Calculated properties

compound & space group & case & method & result & observed \\
\hline
tetragonal SrTiO3 & I4/mcm & - & PBE & theoretical widest gap near the Fermi level 2.035 eV; theoretical gap between filled and empty levels 2.035 eV & band gap = 3.25 eV (perovskite, single crystal, 8 K, time-gated photoluminescence) \\
HfWN2 & P-6m2 & (11-20) surface, 8.8 Å film & LDA & theoretical band gap 0.0 eV & - \\